Computed values

r²SCAN run on Cs2RbFeF6 (space group I4/m) finished: maximum local spin moment = 4.265 μB
LDA run on PbGe2Se2Te (space group P3m1) finished: electron band mass = 0.17 m₀
HISS run on ordered In0.5Sc0.5N (space group P-3m1) finished: computed direct band gap = 2.754 eV, harmonic average of the effective mass of holes over crystal directions = 0.911 m₀
r²SCAN run on TiPdGeSi (space group Pmn21) finished: near-Fermi-level density of states (DOS, window half-width ≈ 0.2 eV) = 0.305 states/eV per atom
PBEsol run on Sr2OTe (space group P4/nmm), at 8 GPa finished: computed energy gap = 1.50 eV
HSE06 run on wolframite-type MnMoO4 (remark: not the ground state) finished: maximum local spin moment = 4.509 μB, median optical transition energy E_med = 5.617 eV
LDA run on CO2 (space group P4_2/mnm), at a pressure of 4 GPa finished: VRH shear modulus G = 14.63 GPa, polycrystalline Young's modulus (Hill) = 39.07 GPa, elastic modulus C11 = 44.77 GPa, elastic modulus C12 = 36.19 GPa, elastic modulus C13 = 34.42 GPa; vs experiment: CO2 (solid, Pa-3) at ambient pressure: Young's modulus = 13.12 GPa (80 K)
MACE-MPA-0+D3(BJ) (machine-learned potential) run on C21H12OSe2 (space group P2/c) (remark: doubtful: it relaxed to a cell whose proportions differ from the given one's by over 8%) finished: VRH shear modulus G = 6.43 GPa, polycrystalline Young's modulus (Hill) = 17.36 GPa, Hill-averaged Poisson ratio = 0.350
G0W0+BSE run on Cl (space group Cmce) finished: exciton binding energy (lowest direct state) = 3.428 eV, lowest bright exciton energy = 5.892 eV, refractive index n at 589 nm with electron-hole interaction = 1.613
HSE06 run on PtNi2CuRu4 (space group P4mm) finished: V/N = 12.7 Å3/atom
PBEsol run on ordered Ga0.75Al0.25P0.5As0.5 (space group Fmm2), biaxially strained by +0.5% in the (100) plane finished: V/N = 21.6 Å3/atom
HSE06 run on Zr2PtNi3Si4 (space group P-4m2) finished: lowest q = 0 optical phonon frequency ν_opt (minus sign if imaginary) = 95.17 cm⁻¹
r²SCAN+rVV10 run on ordered Cd0.6Zn0.4Se0.8Te0.2 (space group R3m) finished: formation energy from the elements = -0.66 eV atom⁻¹
rev-vdW-DF2 run on As8Te3 (space group R-3m) finished: near-Fermi-level density of states (DOS, window half-width ≈ 0.4 eV) = 0.198 states/eV per atom
Vashishta (force field) run on coesite (SiO2), biaxially strained by -1.6% in the (010) plane finished: V/N = 11.5 Å3/atom; vs experiment: unstrained SiO2 (C2/c): volume = 11.38 Å³/atom (diffraction)
PET-MAD-S 1.6 (machine-learned potential) run on K5HF4 (space group R-3m) finished: V/N = 19.4 Å3/atom
r²SCAN run on PtPdCuGa (space group P4mm) finished: V/N = 13.9 Å3/atom
r²SCAN run on Fe3Cd (space group Pm-3n) finished: cell length a = 4.827 angstrom, ρ_calc = 8.264 g cm⁻³, nearest-neighbor distance averaged over all atoms = 2.485 angstrom
vdW-DF-C09 run on NiGe2 (space group C2/m) finished: near-Fermi-level density of states (DOS, window half-width ≈ 0.2 eV) = 0.334 states/eV per atom
PET-OMat-S (machine-learned potential) run on ordered Hg0.5Mg0.5Se0.5Te0.5 (space group Pmn2_1) finished: V/N = 31.7 Å3/atom
r²SCAN run on CaGeTe2 (space group Fd-3m) finished: median optical transition energy E_med = 3.473 eV
r²SCAN+rVV10 run on TiSn3S7Te (space group P3m1), uniaxial [11-20] strain of +2.4% finished: E_strained − E_unstrained = 3.886 meV per atom, σ (uniaxial, tension positive) = 2.325 GPa
r²SCAN run on ZrNbC2 (space group P-6m2), at a pressure of 5 GPa finished: near-Fermi-level density of states (DOS, window half-width ≈ 0.2 eV) = 0.492 states/eV per atom, Fermi-surface average of vF = 4.542 10⁵ m/s
vdW-DF-cx run on YRh2Al2 (space group I4/mmm) finished: near-Fermi-level density of states (DOS, window half-width ≈ 0.2 eV) = 0.496 states/eV per atom
r²SCAN run on PdPt2Si4 (space group R-3m), ε_biax = -2.4% in the (0001) plane, all other strains zero finished: near-Fermi-level density of states (DOS, window half-width ≈ 0.2 eV) = 0.297 states/eV per atom, E_strained − E_unstrained = 23.31 meV per atom, direction-averaged in-plane stress σip (positive for tension) = -10.31 GPa
PET-OMat-S (machine-learned potential) run on Mo6Pt7 (space group R-3m) (remark: without LO-TO splitting) finished: top zone-centre optical mode = 285 cm⁻¹
HSE06 run on Sn (space group C2/m) finished: computed energy gap = 0.28 eV; vs experiment: Sn (α (gray tin), Fd-3m): band gap = 0.0 eV (zero-gap)
rev-vdW-DF2 run on Sc2Ge2O5 (space group P-3m1) finished: median optical transition energy E_med = 4.857 eV
HSE06 run on CaCoIn (space group Pnma) finished: V/N = 20.6 Å3/atom
HSE06 run on Mg2Cd5S5Se2 (space group Cm) finished: computed energy gap = 2.24 eV
HSE06@PBE run on GaAl5As6 (space group Pmm2) finished: computed energy gap = 2.05 eV
SCAN run on Pb2Cd2S3Se (space group Pmm2) (remark: doubtful) finished: electron band mass = 0.48 m₀